First-principles data

HISS run on C2GeSnTa2 [I-4m2, #119] finished: theoretical E_gap = 0.00 eV
B3LYP run on Cd3HgS3Se [R3m, #160], fixed HgZn3S3Se cell finished: theoretical E_gap = 1.70 eV
WC run on I4K2Se [I4/mmm, #139], shear strain of +3.38% between the [001] and [110] directions finished: theoretical E_g^dir = 1.457 eV
PBEsol+U run on MgS2Zn [P3m1, #156], under biaxial strain of -1.2% in the (0001) plane finished: theoretical E_gap = 2.71 eV
rVV10 run on FI2KSn [P2_1/m, #11], under biaxial strain of +3% in the (001) plane finished: lowest ω_opt(Γ) (< 0 if imaginary) = 32.95 1/cm
r²SCAN0 run on AlGa4Sb5 [Imm2, #44] finished: theoretical E_gap = 1.77 eV; vs measured: Al0.2Ga0.8Sb (alloy, F-43m): band gap = 0.94 eV (300 K, cast ingot, p-type 8.6e17 to 2.8e18 cm-3, optical)
LDA run on Sc2InAlGaN5 [Cm] (remark: doubtful: it includes the strain energy of another functional's geometry) finished: energy of mixing ΔE_mix (reference states: Sc2InAl2N5 and Sc2InGa2N5, both in space group C2/m) = 2.869 meV atom⁻¹
HSE06+D3 run on trigonal Se finished: theoretical E_g^dir = 2.381 eV; vs measured: smallest direct gap = 1.95 eV (at an unstated temperature)
HSE06 run on MgLu2O4 [Imma] (remark: without LO-TO splitting) finished: highest-frequency Γ mode without LO–TO splitting = 684 1/cm
r2SCAN run on PtAs [P-3m1] finished: heat of formation = -0.40 eV per atom
r2SCAN run on AlGa3N4 [P-43m, #215] finished: theoretical E_gap = 2.79 eV; vs measured: Al0.25Ga0.75N (alloy): optical gap = 4.2 eV (film, nanostructure, 10 K, approximate absorption edge, waveguide layer in GaN quantum dot heterostructure, photoluminescence excitation)
r2SCAN run on IrRu3Sr8 [Pm-3m, #221] finished: average DOS within approximately ±0.4 eV of the Fermi level = 0.857 states/eV per atom, maximum phonon frequency at Γ (simulation cell) = 154.5 1/cm